crystal  space group  system  functional  result  measured
STe<sub>5</sub>Zn<sub>6</sub>  Cm  -  HSE06+D3(BJ)  V/N 25 Å^3/atom  -
ordered CdS<sub>0.25</sub>Se<sub>0.75</sub>  Pmn2<sub>1</sub>  at 3 GPa  PBEsol  V/N 26 Å^3/atom  -
RhAs (rhodium arsenide)  P6<sub>3</sub>/mmc  -  LDA  V/N 16 Å^3/atom  RhAs (Pnma): volume = 15.09 Å³/atom (diffraction)
MgZn<sub>2</sub>Se<sub>3</sub> (magnesium zinc selenide)  I-4m2  -  optPBE-vdW  elastic stiffness coefficient c<sub>13</sub> 42.37 GPa; elastic stiffness coefficient c<sub>33</sub> 69.59 GPa; elastic stiffness coefficient c<sub>44</sub> 29.55 GPa; Poisson's ratio (Voigt–Reuss–Hill average) 0.314; polycrystalline P-wave velocity 4.303 km/s; S-wave velocity of the polycrystalline material 2.239 km/s  -
Ti-Pt-Al compound Ti<sub>6</sub>PtAl  Pm-3  -  PET-MAD-S 1.6 (machine-learned potential)  polycrystalline P-wave velocity 5.218 km/s; S-wave velocity of the polycrystalline material 2.507 km/s; elastic-constant Debye temperature T<sub>D</sub> 331.2 K  -
La2FeMo3C4  C222  -  r2SCAN  calculated band gap 0.0 eV  -
Ni-Ag compound NiAg<sub>3</sub>  I4/mmm  -  WC  DOS near E<sub>F</sub> (about ±0.2 eV) 0.518 states/eV per atom; average Fermi velocity 5.411 10⁵ m/s  -
K<sub>2</sub>O<sub>5</sub>S<sub>2</sub>  P2<sub>1</sub>/m  -1.5% biaxial strain in the (001) plane  HSE06+BSE  binding energy of the first direct exciton 2.087 eV; lowest bright exciton energy 2.896 eV; n<sub>BSE</sub>(589 nm) 1.726  -
Ga3Al2P2Sb3  R3m  +6.75% shear strain between [11-20] and [1-100]  HISS  calculated direct gap E<sub>g</sub>,dir 0.819 eV; strain energy E<sub>s</sub> 17.33 meV/atom; σ<sub>shear</sub> 3.350 GPa  -
MoN<sub>2</sub> (molybdenum nitride)  P6<sub>3</sub>/mmc  +2.4% uniaxial strain along [1-100], other dimensions held  HLE17  calculated direct gap E<sub>g</sub>,dir 0.998 eV  -
ZnCd3STe3  P3m1  -  HSE06  formation energy per atom -0.6 eV/atom  -
ordered Sc<sub>0.5</sub>In<sub>0.25</sub>Al<sub>0.25</sub>N  P4mm  -  PET-OMat-S (machine-learned potential)  V/N 11 Å^3/atom  -